Simulation summary

GW (G₀W₀@PBE) predicts that BaTiO3 in Amm2 (+3% biaxial strain in the (001) plane, other dimensions held) has a theoretical direct band gap of 4.149 eV. Measurements on unstrained BaTiO3 (P4mm) find a smallest direct gap of 3.05 eV (298 K, optical absorption).
r2SCANh predicts that wurtzite InAs in P6<sub>3</sub>mc, hexagonal has a theoretical direct band gap of 0.365 eV. In the lab, InAs (wurtzite, P63mc) shows a band gap of 0.48 eV (nanostructure, 10 K, polarized photocurrent spectroscopy).
GW (G₀W₀@PBE) gives wurtzite CuCl in P6<sub>3</sub>mc, hexagonal a theoretical direct band gap of 1.448 eV. In the lab, CuCl (F-43m) shows a band gap of 3.35 eV (298 K, direct).
PBE0@PBE predicts that tetragonal HfZrO<sub>4</sub> in I-4m2, tetragonal has a theoretical direct band gap of 7.005 eV.
HSE06@PBE gives defect chalcopyrite ZnGa<sub>2</sub>Se<sub>4</sub> in I-4, tetragonal (+2% biaxial strain in the (001) plane) a theoretical direct band gap of 2.112 eV. In the lab, unstrained ZnGa2Se4 (defect chalcopyrite, I-4) shows a band gap of 2.2 eV (298 K, approximate).
HSE06@PBE gives monoclinic MgCd<sub>2</sub>HgTe<sub>4</sub> in Pm, monoclinic (-2.25% uniaxial strain along [010]) a theoretical direct band gap of 1.361 eV.
PBEsol gives orthorhombic W<sub>2</sub>MoO<sub>9</sub> in Cmmm, orthorhombic (+2.25% shear strain between [001] and [100]) a theoretical direct band gap of 0.963 eV.
PBE gives cubic Cd<sub>4</sub>Al<sub>6</sub>O<sub>12</sub>S in I-43m, cubic (-1% uniaxial strain along [111]) a theoretical direct band gap of 2.762 eV.
PBE gives a sheet of HfSn<sub>2</sub>S<sub>4</sub>Se<sub>2</sub> (+1.2% biaxial strain in its plane) a theoretical direct band gap of 1.152 eV.
HSE06@PBE gives Al4Se3S in P3m1 a theoretical direct band gap of 3.060 eV.
PBEsol gives trigonal LaYO<sub>3</sub> in P3m1, trigonal (+1.2% uniaxial strain along [1-100]) a theoretical direct band gap of 4.321 eV.
WC gives Cu3In2ScO6 in P-3m1 (on the lattice of Cu3In2AlO6) a theoretical direct band gap of 1.043 eV.